DFT results

trigonal Ga₂AlPAs₂ (P3m1) by DFT-PBEsol -> bulk modulus 75 GPa
rhombohedral CaGa₂Sb₂ (R3̄m) by PET-MAD-S 1.6 (machine-learned potential) -> bulk modulus 46 GPa
wurtzite cadmium(II) selenide by PET-OMAD-S (machine-learned potential) -> bulk modulus 51 GPa; vs experiment: bulk modulus 53 GPa
orthorhombic Sr₂Ca₂SiGe (Pmn2₁) by PET-MAD-S 1.6 (machine-learned potential) -> bulk modulus 36 GPa
zinc-blende GaP (F-43m) by DFT-PBEsol -> bulk modulus 85 GPa; vs experiment: bulk modulus 88.7 GPa
orthorhombic Co₂Ni₂CuPd₃ (Pmm2) by SevenNet-l3i5 (machine-learned potential) -> bulk modulus 171 GPa
monoclinic Mg₃HgGe₂Se₈ (C2) by PET-OMat-S (machine-learned potential) -> bulk modulus 28 GPa
monoclinic PbCdI₄ (P2/m) by PBE+D3(BJ) -> bulk modulus 15 GPa
monoclinic MnFe₂Ni₃ (P2/m) by MEAM (force field) -> bulk modulus 172 GPa
BiSbSeTe2 (P2/m) by PET-OMat-S+D3(BJ) (machine-learned potential) -> bulk modulus 34 GPa
rhombohedral AuGaTe₂ (R3m) by MACE-MPA-0 (machine-learned potential) -> bulk modulus 36 GPa
orthorhombic MnFeNiPt₅ (Immm) by PET-OMat-S (machine-learned potential) -> bulk modulus 170 GPa
monoclinic Ni₃Sn₂Bi₂ (C2/m) by PET-OMat-S (machine-learned potential) -> bulk modulus 81 GPa
MnNiZn2 (P4/mmm) by PET-OMat-S (machine-learned potential) -> bulk modulus 117 GPa
orthorhombic Zn₂Hg₂S₃Se (Pmm2) by Stillinger-Weber (force field) -> bulk modulus 70 GPa
trigonal GaBP₂ (P3m1) by MACE-MPA-0 (machine-learned potential) -> bulk modulus 93 GPa
rhombohedral Pt₃PdSb₈ (R3̄) by MACE-MPA-0 (machine-learned potential) -> bulk modulus 89 GPa
NaZnH3 (Pm-3m) by PET-OMat-S (machine-learned potential) -> bulk modulus 49 GPa
triclinic Si₆GeC₃Sn₂ (P1) by PET-OMat-S (machine-learned potential) -> bulk modulus 79 GPa
monoclinic PdPt₃GeSi₃ (Pm) by PET-MAD-S 1.6 (machine-learned potential) -> bulk modulus 157 GPa
Al5PAs4 (Imm2) by PET-OMat-S (machine-learned potential) -> bulk modulus 70 GPa
orthorhombic SnGeSi₂O₈ (Immm) by DFT-PBEsol (remark: doubtful: two programs disagree under PBEsol) -> bulk modulus 248 GPa
monoclinic ordered Hf₀.₇₅Zr₀.₂₅N (C2/m) by DFT-PBEsol -> bulk modulus 282 GPa
rhombohedral CdCoSn₂O₆ (R3) by SevenNet-0 (machine-learned potential) -> bulk modulus 138 GPa
triclinic Rb₂H₄ZnCdO₂I₆ (P1) by MACE-MPA-0 (machine-learned potential) -> bulk modulus 6 GPa
rhombohedral Gd₂ThFe₉ (R3m) by PET-OMat-S (machine-learned potential) -> bulk modulus 93 GPa
orthorhombic Ti₃NbSi₈ (Amm2) by MACE-MPA-0 (machine-learned potential) -> bulk modulus 152 GPa
Sr6AlInN6 (P-6) by PET-OMat-S+D3(BJ) (machine-learned potential) -> bulk modulus 63 GPa
monoclinic Ni₃In₂Sb₂ (Cm) by MACE-MPA-0 (machine-learned potential) -> bulk modulus 88 GPa
rhombohedral Ag₂Cu₃Cl₄Br (R3m) by PET-OMat-S (machine-learned potential) -> bulk modulus 40 GPa
monoclinic TaNb₃PN₃ (Pm) by PET-OMat-S (machine-learned potential) -> bulk modulus 264 GPa
wurtzite aluminum monophosphide (P6₃mc) by revPBE -> bulk modulus 80 GPa; vs experiment: AlP (F-43m): bulk modulus 95 GPa